Compound; Space group; Case; Theory; Remark; Result; experimental value
rock-salt SrTe; Fm-3m; -; DFT (PBEsol); -; calculated band gap 1.58 eV; smallest direct gap 3.6 eV (optical spectroscopy)
GaAlBi2; P3m1; -; PET-OMat-S (machine-learned potential); without LO-TO splitting; top optical phonon 263 cm-1; -
monoclinic ordered Cd₀.₂₅Zn₀.₇₅Te; Cm, no. 8; -; revPBE; -; mean electron mass 0.09 m_e; -
cubic NbO₆Ru₂Sr; Fm3̄m, no. 225; -; SevenNet-0 (machine-learned potential); -; energy of formation -1.12 eV/atom; -
InC; Fm-3m; -; DFT-LDA; -; "elastic constant C44 60.44 GPa; Poisson's ratio (Hill average) 0.306; longitudinal speed of sound in a polycrystal 5.552 km/s; transverse speed of sound in a polycrystal 2.937 km/s; elastic Debye temperature 412.7 K"; -
hexagonal AgAuSb₂Sr₂; P6̄m2, no. 187; -; DFT (PBE); -; energy of formation -0.83 eV/atom; -
trigonal Cu₂O₄PbZn; P3̄m1, no. 164; -; SevenNet-l3i5 (machine-learned potential); without LO-TO splitting; top optical phonon 723 cm-1; -
orthorhombic HfO₈TiZr₂; Immm, no. 71; -; DFT (PBEsol); -; volume 12.0 Å³/atom; -
YScCo2Ga10; Pmmm; -; PET-OMat-S (machine-learned potential); -; "shear modulus (Hill average) 48.14 GPa; Young's modulus (Hill average) 121.3 GPa; Poisson's ratio (Hill average) 0.260; longitudinal speed of sound in a polycrystal 4.727 km/s; transverse speed of sound in a polycrystal 2.691 km/s; elastic Debye temperature 346.8 K"; -
rhombohedral zinc metasilicate; R3m, no. 160; -; SevenNet-l3i5+D3(BJ) (machine-learned potential); -; volume 10.9 Å³/atom; ZnSiO3 (C2/c): volume 11.05 Å³/atom (diffraction)
Na2CuSi2O6; P21/c; -; DFT (PBE); -; energy of formation -2.13 eV/atom; -
tetragonal copper gallium disulfide; P4/mmm, no. 123; -; CHGNet 0.3.0 (machine-learned potential); -; lowest optical phonon at the zone centre (negative if imaginary) -151.0 cm⁻¹; -
tetragonal Ag₃Cu₃Sn₂; P4mm, no. 99; -3% biaxial strain in the (001) plane; r2SCAN meta-GGA; -; calculated band gap 0.00 eV; -
HfTi3Si4; Pmmm; at 7.5 GPa; DFT (PBEsol); -; volume 14.2 Å³/atom; -
PtSe₈Sn₂Zr; -; 2D sheet, +0.75% biaxial strain in its plane; DFT (PBE); -; electron affinity 5.55 eV; -
tetragonal ordered Ca₀.₅Sr₀.₅O₂; I422, no. 97; -; DFT (PBEsol); -; "density 4.270 g/cm³; mean distance to the nearest neighbour 1.834 Å; lattice constant a 4.858 Å; lattice constant c 6.318 Å; mean distance from the Ca site to its 8 nearest neighbours 2.529 Å"; -
Cs2GeI6; Fm-3m; -3.6% uniaxial strain along [110]; HSE06 hybrid DFT; doubtful: the step to a band edge, which was taken from another method's bands, may not hold here; calculated band gap 0.00 eV; -
MoVN2; P4/mmm; -; AM05; -; "density of states within about 0.2 eV of the Fermi level 0.807 states/eV per atom; mean Fermi velocity 3.989 10⁵ m/s"; -
trigonal Al₆C₁₀Hf₃Ti₃; P3̄m1, no. 164; -; DFT (PBE); -; density of states within about 0.4 eV of the Fermi level 0.116 states/eV per atom; -
rhombohedral GeSb₂Se₂Te₂; R3̄m, no. 166; -1.5% biaxial strain in the (0001) plane; r2SCAN meta-GGA; -; "density of states within about 0.2 eV of the Fermi level 0.134 states/eV per atom; energy relative to the unstrained cell 2.929 meV/atom; mean in-plane stress, positive in tension -1.002 GPa"; -
Ag6AlAs; Pmm2; -; DFT (PBEsol); -; density of states within about 0.2 eV of the Fermi level 0.279 states/eV per atom; -
Pd2Ni2GeSi3; Pm; +0.75% biaxial strain in the (001) plane; DFT (PBEsol); -; "longest distance from Ge to its first shell of neighbours 2.524 Å; strain normal to the (001) plane -0.835 %"; -
orthorhombic GeO₈Si₂Sn; Pmmm, no. 47; +1.5% uniaxial strain along [010], other dimensions held; DFT (PBEsol); -; "hole mass (harmonic mean over directions) 1.354 m_e; energy relative to the unstrained cell 3.118 meV/atom; uniaxial stress, positive in tension 7.488 GPa"; -
tetragonal ordered Sn₀.₂₅Si₀.₇₅; P4̄m2, no. 115; +1% biaxial strain in the (110) plane; SevenNet-0 (machine-learned potential); -; volume 23.5 Å³/atom; -